Calculated properties

LDA predicts that TaHfK2O6 (Fm-3m) has a mean density of states in a window of roughly ±0.2 eV centred on E_F of 0.493 states/eV per atom. BEEF-vdW gives ZnAu2Pd (I-4m2) a mean density of states in a window of roughly ±0.2 eV centred on E_F of 0.263 states/eV per atom, a mean carrier speed at the Fermi energy of 10.64 10⁵ m/s, an orientationally averaged unscreened plasma frequency of 6.905 eV, an in-plane Drude plasma frequency of 6.066 eV, a c-axis unscreened plasma energy of 8.332 eV and an orientation-averaged ρλ product of 11.28 10⁻¹⁶ Ω m². AM05 predicts that InPdPt (C2/m) (remark: doubtful: it includes the strain energy of another functional's geometry) has a heat of formation of -0.46 eV per atom. r²SCAN+rVV10 predicts that CrNi2 (Cmcm) has a calculated VBM–CBM gap of 0.00 eV. HSE12 predicts that AuLu3O6 (P-1) (remark: doubtful) has a hole effective mass (harmonic mean over directions) of 1.659 mₑ. Stillinger-Weber (force field) gives Zn2HgCdSe4 (P3m1) a cell volume per atom of 25.2 A^3/atom. SCAN0 predicts that PtPdRb4H4 (Cmmm) has a calculated VBM–CBM gap of 2.60 eV. HSE06 gives scandium antimonide (P6_3/mmc) (P = 1 GPa) a mean density of states in a window of roughly ±0.2 eV centred on E_F of 0.147 states/eV per atom. LDA predicts that ZnO (F-43m) (-1.2% uniaxial strain along [001]) has a calculated VBM–CBM gap of 0.67 eV. In experiments on unstrained ZnO (zinc blende, F-43m), the band gap is 3.27 eV. PBEsol gives Zn3MgS2Te2 (Pm) a CBM effective mass of 0.13 mₑ. r²SCAN+D3(BJ)-ATM predicts that CdLiCsO2 (C2/m) (remark: doubtful: it includes the strain energy of another functional's geometry) has a heat of formation of -1.50 eV per atom. GFN1-xTB (tight binding) gives InGaAl3P5 (Imm2) (+1% biaxial strain in the (001) plane) a cell volume per atom of 22.7 A^3/atom. LDA predicts that NbIn3O4 (Imm2) (remark: doubtful) has a hole effective mass (harmonic mean over directions) of 0.744 mₑ. LDA gives B1 barium oxide (biaxial ε_∥ = +0.5%, (110) plane) a total energy per atom referenced to zero strain of 0.477 meV atom⁻¹ and a ⟨σ_∥⟩ (tension positive) of 0.734 GPa. PET-OMat-S (machine-learned potential) gives SnAlPt (F-43m) a cell volume per atom of 20.2 A^3/atom. r²SCAN+SOC predicts that hR24-tungsten triboride has a mean density of states in a window of roughly ±0.2 eV centred on E_F of 0.093 states/eV per atom. r²SCAN+rVV10 gives tungsten (uniaxial strain ∥ [111]: +0.5%) a mean density of states in a window of roughly ±0.2 eV centred on E_F of 0.399 states/eV per atom, a mean carrier speed at the Fermi energy of 8.732 10⁵ m/s, an orientationally averaged unscreened plasma frequency of 7.670 eV, an in-plane Drude plasma frequency of 7.676 eV, a c-axis unscreened plasma energy of 7.658 eV and an orientation-averaged ρλ product of 8.672 10⁻¹⁶ Ω m². As measured, W (Im-3m) has a product of resistivity and mean free path of 10.1 10⁻¹⁶ Ω m² (film, by Fuchs' model, Fuchs-Sondheimer fit of resistivity against thickness). As measured, unstrained W (Im-3m) has a plasma energy of 7 eV (infrared surface-wave interferometry) and a plasma energy of 6.41 eV (Drude fit by eye to infrared optical constants). PBEsol gives ordered Ga0.25Al0.75N (C2/m) (biaxial ε_∥ = -1%, (001) plane) a lowest optical-branch frequency at the BZ center (negative for an imaginary mode) of 204.2 cm^-1, an average κ_L at 300 K of 27.42 W/(m K) and a direction-averaged lattice contribution to the thermal conductivity at 300 K with every element isotopically pure of 27.62 W/(m K). PBEsol gives SnZn2SrSi (I4mm) a calculated VBM–CBM gap of 0.00 eV. r2SCAN gives AlMoO4 (Cmmm) a ρ_calc of 5.253 g/cm³, a mean distance to the closest neighbouring atom of 1.895 Å, a unit cell dimension a of 6.326 Å, a lattice constant b of 6.613 Å, a lattice constant c of 2.825 Å and an average of the 6 shortest interatomic distances from the Al site of 1.893 Å. PBEsol predicts that L12 AlCu3 (Pm-3m) has a cell volume per atom of 12.0 A^3/atom. PET-OMAD-S (machine-learned potential) predicts that Mg3Y2Sc (P4/mmm) has a bulk modulus B_0 of 43 GPa. PBEsol gives GaHf2B6 (P6/mmm) a cell volume per atom of 9.6 A^3/atom. HSE06 gives KTlPb2Cl6 (R3) a calculated VBM–CBM gap of 3.92 eV.